## KLaZr<sub>2</sub>O<sub>6</sub> (No. 121)
PBEsol results
formation energy: -3.3 eV/atom

## Pb<sub>2</sub>SiC (No. 187)
MS2 results
remark: doubtful: it includes the strain energy of another functional's geometry
formation energy: 2.2 eV/atom

## rutile HfO<sub>2</sub>
r2SCAN results
volume: 12 Å³/atom
measured: HfO2 (P21/c): volume = 11.53 Å³/atom (diffraction)

## GdB<sub>12</sub> (No. 225), uniaxial [110] strain of +2%
PBEsol results
density of states within about 0.4 eV of the Fermi level: 0.089 states/eV per atom
spin polarisation near the Fermi level: -18.15 %
largest spin moment on one atom: 6.720 μB
energy relative to the unstrained cell: 4.626 meV/atom
uniaxial stress, positive in tension: 9.263 GPa

## SrSe (No. 225), same cell size and shape as SrTe
PBEsol results
remark: without LO-TO splitting
highest zone-center phonon frequency: 80 cm-1
measured: unstrained SrSe (Fm-3m): zone-centre TO phonon = 141 cm⁻¹

## BaGa<sub>2</sub>H<sub>2</sub> (No. 164), uniaxial [0001] strain of +3%
vdW-DF-cx results
density of states within about 0.2 eV of the Fermi level: 0.058 states/eV per atom
energy relative to the unstrained cell: 2.796 meV/atom
uniaxial stress, positive in tension: 1.665 GPa

## Hf<sub>2</sub>Mn<sub>3</sub>CuBi<sub>3</sub> (No. 193)
PBE results
lattice constant a: 8.394 Å
lattice constant c: 5.894 Å

## InGa5N6 (Cm), -1% biaxial strain in the (001) plane
SevenNet-0 (machine-learned potential) results
energy relative to the unstrained cell: 2.188 meV/atom
mean in-plane stress, positive in tension: -2.856 GPa

## SrS (Fm-3m), on the lattice of SrSe
PET-OMat-S (machine-learned potential) results
remark: without LO-TO splitting
highest zone-center phonon frequency: 125 cm-1
measured: unstrained SrS (Fm-3m): zone-centre TO phonon = 185 cm⁻¹

## CoPt2NiSi4 (Pm), +1% uniaxial strain along [001]
PBEsol results
lattice constant a: 5.301 Å
lattice constant b: 3.390 Å
lattice constant c: 5.890 Å
density: 9.727 g/cm³
mean distance to the nearest neighbour: 2.310 Å
shortest distance from Pt to its first shell of neighbours: 2.368 Å

## GeBiSbSe4 (I-4m2)
WC results
remark: doubtful: it includes the strain energy of another functional's geometry
formation energy: -0.2 eV/atom

## CoAg<sub>2</sub>Cu (No. 10), -0.8% isotropic strain within the (010) plane
PBEsol results
remark: doubtful
strain normal to the (010) plane: 0.665 %